rhombohedral K2Sn2O3 (R-3m) by HSE06 hybrid DFT => calculated direct gap E_g^dir 1.74 eV
triclinic Ca3Fe4V6O24 (#2) by r²SCAN+U => calculated direct gap E_g^dir 2.75 eV
Cd2TeSe (I-42d) by HSE06 hybrid DFT => calculated direct gap E_g^dir 1.42 eV, calculated E_g (with SOC) 1.21 eV
monoclinic TbMoO4Cl (#12) by HSE06 hybrid DFT (remark: 4f levels left out) => calculated direct gap E_g^dir 4.21 eV
trigonal NiGa2Se4 (#164) by r2SCAN meta-GGA => calculated direct gap E_g^dir 1.04 eV
SnGeSe2 (Pmc21) by HSE06 hybrid DFT => calculated direct gap E_g^dir 1.48 eV, calculated E_g (with SOC) 1.10 eV
spinel Ni2GeO4 by HSE06 hybrid DFT => calculated direct gap E_g^dir 3.88 eV
monoclinic Bi3InSn2Se8 (#12) by HSE06 hybrid DFT => calculated direct gap E_g^dir 0.74 eV, calculated E_g (with SOC) 0.09 eV
Sr3HoRhO6 (R-3c) by r2SCAN meta-GGA (remark: 4f levels left out) => calculated direct gap E_g^dir 2.71 eV
trigonal SrGe4O9 (#150) by HSE06 hybrid DFT => calculated direct gap E_g^dir 5.22 eV, calculated E_g (with SOC) 5.22 eV, ρ 4.84 g/cm³, decomposition energy (negative if stable) -18 meV atom⁻¹
trigonal BaGa2GeS6 (#143) by HSE06 hybrid DFT => calculated direct gap E_g^dir 3.30 eV, calculated E_g (with SOC) 3.24 eV [measured: BaGa2GeS6 (trigonal, R3): band gap 3.26 eV, band gap 3.23 eV]
tetragonal AgAlTe2 (#122), without spin polarization by r²SCAN+rVV10 => calculated direct gap E_g^dir 1.71 eV [measured: AgAlTe2 (chalcopyrite, I-42d): band gap 2.35 eV]
rhombohedral Ge3As2Te6 (#166) by HSE06 hybrid DFT => calculated direct gap E_g^dir 0.65 eV
rhombohedral ZnCN2 (#166) by HSE06 hybrid DFT => calculated direct gap E_g^dir 4.80 eV
monoclinic Hg8Cd7PdO16 (#12), without spin polarization by HSE06 hybrid DFT => calculated direct gap E_g^dir 2.00 eV, ρ 8.85 g/cm³
rhombohedral BaPb2H2(CO3)2 (#166) by HSE06 hybrid DFT => calculated direct gap E_g^dir 4.43 eV
orthorhombic CsLaCdS3 (#63) by HSE06 hybrid DFT => calculated direct gap E_g^dir 3.64 eV
monoclinic Bi2(SeO3)2(SeO4) (#15) by HSE06 hybrid DFT => calculated direct gap E_g^dir 5.11 eV
LaAsO4 (I41/a) by HSE06 hybrid DFT => calculated direct gap E_g^dir 6.35 eV, ρ 5.79 g/cm³, decomposition energy (negative if stable) 9 meV atom⁻¹
monoclinic NaSmCoWO6 (#4) by r²SCAN+U+rVV10 (remark: 4f levels left out) => calculated direct gap E_g^dir 2.88 eV
triclinic BaSrLaBiO6 (#2) by HSE06 hybrid DFT => calculated direct gap E_g^dir 3.79 eV, calculated E_g (with SOC) 3.49 eV
tetragonal ZrO2 (#137) by HSE06 hybrid DFT => calculated direct gap E_g^dir 5.80 eV, calculated E_g (with SOC) 5.71 eV [measured: band gap 5.8 eV (tetragonal); ZrO2 (tetragonal, P42/nmc): smallest direct gap 5.87 eV (film, nanostructure, 5 nm layers in Al2O3 nanolaminate, Al2O3 absorption subtracted, optical transmission and reflection)]
MgZrN2 (R-3m) by HSE06 hybrid DFT => calculated direct gap E_g^dir 3.18 eV, calculated E_g (with SOC) 2.02 eV
rocksalt PrN by r2SCAN meta-GGA (remark: 4f levels left out) => calculated direct gap E_g^dir 0.15 eV [measured: smallest direct gap 1.03 eV (optical absorption edge)]
cubic Al4SbAs3 (#215) by HSE06 hybrid DFT => calculated direct gap E_g^dir 1.36 eV
trigonal InGeSe3 (#162) by HSE06 hybrid DFT => calculated direct gap E_g^dir 1.82 eV, calculated E_g (with SOC) 1.50 eV
tetragonal NaCuTe (#129) by r²SCANh => calculated direct gap E_g^dir 1.82 eV, ρ 5.26 g/cm³, decomposition energy (negative if stable) 13 meV atom⁻¹
α-quartz-type GaAsO4 (#152) by r2SCAN meta-GGA => calculated direct gap E_g^dir 4.21 eV
monoclinic La2(CN2)3 (#15) by HSE06 hybrid DFT => calculated direct gap E_g^dir 4.10 eV, calculated E_g (with SOC) 3.96 eV
monoclinic Li3TaO4 (#13) by HSE06 hybrid DFT => calculated direct gap E_g^dir 6.39 eV, ρ 5.92 g/cm³, decomposition energy (negative if stable) -20 meV atom⁻¹ [measured: Li3TaO4 (alloy, Fm-3m): smallest direct gap 4.95 eV (diffuse reflectance)]
Pb2Ti3O8 (C2/m) by r²SCAN+rVV10 => calculated direct gap E_g^dir 2.05 eV
monoclinic Cu2Ga2TeSe3 (#5) by HSE06 hybrid DFT => calculated direct gap E_g^dir 1.35 eV, calculated E_g (with SOC) 1.24 eV